First-principles data

## PbCdSTe in R3m
HSE06 results
calculated VBM–CBM gap: 0.82 eV

## beta-NaFeO2-type zinc germanium dinitride, biaxial ε∥ = -1.2%, (010) plane
HSE06@PBE results
calculated VBM–CBM gap: 3.11 eV
experiment: unstrained ZnGeN2 (beta-NaFeO2-type orthorhombic, Pna21): band gap = 3.4 eV (powder, UV-vis diffuse reflectance)

## orthorhombic titanium molybdenum silicide (TiMoSi₄) in F222
PBE results
calculated VBM–CBM gap: 0.00 eV

## copper tin oxide (CuSnO₂), 2D slab, uniaxial strain of -1% parallel to the shortest primitive vector
PBE+D3(BJ) results
calculated VBM–CBM gap: 0.00 eV